Computed values

compound	space group	system	experiment	theory	remark	result
HfSnTe3S	No. 2	-	-	HSE12s	doubtful: it includes the strain energy of another functional's geometry	energy of mixing from HfSnS4 and HfSnTe4 in the C2/m structure 7.237 meV/atom
trigonal LiNbO3	-	-	smallest direct gap = 3.9 eV (single crystal, 298 K, direct transition)	HSE06	-	calculated smallest direct gap 5.105 eV
chalcopyrite MgGeAs2	-	-	-	r2SCAN-L	-	volume 24.7 Å³/atom
barium magnesium telluride (BaMgTe2)	No. 62	-	-	r2SCAN	-	volume 37.0 Å³/atom
Hf3VAl2C2	P3m1	-	-	WC	-	calculated band gap 0.00 eV
SnGeSe4	C2/m	+1.5% biaxial strain in the (100) plane	-	HSE06+D3(BJ)	-	calculated band gap 0.83 eV
Ca2AlBiO6	R3	-	-	r2SCAN+D3(BJ)-ATM	doubtful	hole mass (harmonic mean over directions) 2.991 m_e
V-Ni compound VNi2	No. 63	on the lattice of NbNi2	-	HSE06	-	calculated band gap 0.00 eV
strontium titanium vanadium oxide (SrTiV2O8)	No. 164	-	-	MS0	doubtful: it includes the strain energy of another functional's geometry	energy of formation -2.89 eV/atom
strontium tin telluride (Sr4SnTe5)	No. 139	-0.75% uniaxial strain along [001]	-	SG4	-	energy relative to the unstrained cell 0.610 meV/atom; uniaxial stress, positive in tension -0.716 GPa
ordered Na1.5Li0.5SrO2	No. 8	-2% biaxial strain in the (100) plane	-	r2SCAN	without LO-TO splitting	top optical phonon 492 cm-1
delafossite CuScO2	No. 166	-	optical gap = 3.88 eV (3-layer polytype, powder, UV-vis absorption spectra)	r2SCAN	-	calculated band gap 2.51 eV
gold gallium sulfide (AuGaS2)	No. 166	on the lattice of AuAlS2	-	WC	-	calculated smallest direct gap 1.299 eV
Au-Zn compound AuZn5	No. 189	-	-	MACE-MPA-0 (machine-learned potential)	-	shear modulus (Hill average) 24.49 GPa; Young's modulus (Hill average) 67.15 GPa; elastic constant C11 124.6 GPa; elastic constant C12 69.18 GPa; elastic constant C13 76.51 GPa; elastic constant C33 94.65 GPa
lutetium niobium bismuth oxide (Lu2NbBiO8)	No. 5	-	-	PBEsol	-	calculated smallest direct gap 1.588 eV
ScGeSbTe4	No. 160	+1.5% biaxial strain in the (0001) plane	-	r2SCAN+rVV10	-	lowest optical phonon at the zone centre (negative if imaginary) 33.30 cm⁻¹